| formula | space group | case | experimental value | functional | remark | result |
|---|---|---|---|---|---|---|
| CO2-III | Cmce | at a pressure of 6 GPa | CO2 (Pa-3) at ambient pressure: volume = 14.82 Å³/atom (150 K, diffraction) | rVV10 | - | cell volume per atom 10.9 Å³ per atom |
| Rh4InAl3 | P4/mmm | - | - | PET-OMAD-S (machine-learned potential) | - | elastic stiffness constant C44 102.2 GPa; Poisson's ratio (Voigt–Reuss–Hill average) 0.320; aggregate compressional wave velocity VP 5.638 km s⁻¹; transverse wave speed cT in a polycrystalline solid 2.902 km s⁻¹; θD^el 402.1 K |
| L12 PtNi3 | Pm-3m | no spin | - | vdW-DF-cx | doubtful: it includes the strain energy of another functional's geometry | E − E(FM start) 26.37 meV per Ni atom |
| Ba3As2S8 | P-3m1 | -0.75% biaxial strain in the (0001) plane | - | mBJ | - | hole effective mass (harmonic mean over directions) 0.901 m_e; optical transition energy (median) 6.919 eV |
| L12 Au3Cu | - | - | - | MACE-MPA-0 (machine-learned potential) | - | Hill-averaged shear modulus GH 28.47 GPa; VRH Young's modulus 79.77 GPa; elastic stiffness constant C11 158.8 GPa; elastic stiffness constant C12 121.6 GPa; elastic stiffness constant C44 37.91 GPa; Poisson's ratio (Voigt–Reuss–Hill average) 0.401 |
| Hf2PdAs4 | P-4m2 | +2.25% shear strain between [110] and [001] | - | DFT (r2SCAN) | - | calculated VBM–CBM gap 0.00 eV |
| Co | R-3m | - | Co (P63/mmc): saturation moment per atom = 1.72 μB (extrapolated to 0 K) | BEEF-vdW | - | total magnetic moment per atom 1.64 μ_B/atom |
| perovskite SrFeO3 | - | - | ordered moment = 2.7 μB (perovskite, for Fe, 77 K, helical spin structure) | BEEF-vdW | - | density of states within about 0.2 eV of the Fermi energy 0.235 states/eV per atom; near-EF spin polarization -24.59 %; largest local magnetic moment (spin contribution) 2.894 μB |
| SrCaIn2Al2Te8 | P422 | - | - | r2SCAN0 | - | calculated min. direct gap 2.563 eV |
| C19H14F6N2 | P-1 | at a pressure of 0.5 GPa | - | HSE06+D3 | - | calculated min. direct gap 2.659 eV |
| Nb6IrCo | I4/mmm | - | - | DFT (r2SCAN) | - | density of states within about 0.2 eV of the Fermi energy 0.929 states/eV per atom |
| CaIn2Sb | P4/mmm | - | - | DFT-PBEsol | - | elastic stiffness constant C33 54.99 GPa; elastic stiffness constant C44 13.96 GPa; Poisson's ratio (Voigt–Reuss–Hill average) 0.351; aggregate compressional wave velocity VP 3.126 km s⁻¹; transverse wave speed cT in a polycrystalline solid 1.497 km s⁻¹; θD^el 169.4 K |
| tetragonal CaTiO3 | - | +0.8% axial strain in the [100] direction | unstrained CaTiO3 (orthorhombic perovskite, Pnma): smallest direct gap = 3.5 eV (Gamma-Gamma, approximate) | hybrid DFT (HSE06) | - | calculated min. direct gap 3.813 eV; strain energy 0.478 meV per atom; uniaxial stress σ (positive in tension) 2.066 GPa |
| Ir3Ni3Cd2 | Pmmm | - | - | r2SCAN+rVV10 | - | cell volume per atom 13.9 Å³ per atom |
| CaPbAg4Ge2S8 | P222 | - | - | DFT-PBEsol | doubtful: the gap is so narrow that the bands may be inverted | electron effective mass m* 0.33 m_e |
| HfSn4Se10 | P-3m1 | +0.75% equibiaxial strain in (0001) | - | r2SCAN+D3(BJ) | - | a 3.837 Å; unit-cell edge length c 30.96 Å; density ρ 6.070 g/cc; mean nearest-neighbor separation 2.709 Å; shortest center-to-vertex distance in the Sn coordination polyhedron 2.715 Å; distance from Sn to its farthest first-shell neighbor 2.716 Å |
| LiF2H | R-3m | +4.5% biaxial strain in the (11-20) plane | - | DFT-PBEsol | - | cell volume per atom 9.0 Å³ per atom |
| Si3GeC4 | Cm | 33% unlike-species pairs, Cm ordering | - | DFT (r2SCAN) | - | E_f -0.18 eV per atom |
| Ag4MoTe4 | I-42m | - | - | PET-OMat-S (machine-learned potential) | - | lowest q = 0 optical phonon frequency ν_opt (minus sign if imaginary) 27.47 cm⁻¹ |
| Ti4Nb4W4CoCu3 | P-43m | - | - | DFT-PBEsol | - | density of states within about 0.4 eV of the Fermi energy 0.871 states/eV per atom; near-EF spin polarization -2.43 %; largest local magnetic moment (spin contribution) 0.709 μB |
| MgZn3Se4 | Cm | Cm order with 42% unlike pairs | - | hybrid DFT (HSE06) | - | cell volume per atom 24.0 Å³ per atom |
| ZnGa2S4 | P-3m1 | at a pressure of 4 GPa | - | rev-vdW-DF2 | - | cell volume per atom 18.9 Å³ per atom |
| Ta3NbO10 | Cm | at a pressure of 4 GPa | - | TM | - | calculated VBM–CBM gap 2.29 eV |
| Hg4LaZn | Pmma | - | - | DFT (r2SCAN) | doubtful: it includes the strain energy of another functional's geometry | E_f -0.29 eV per atom |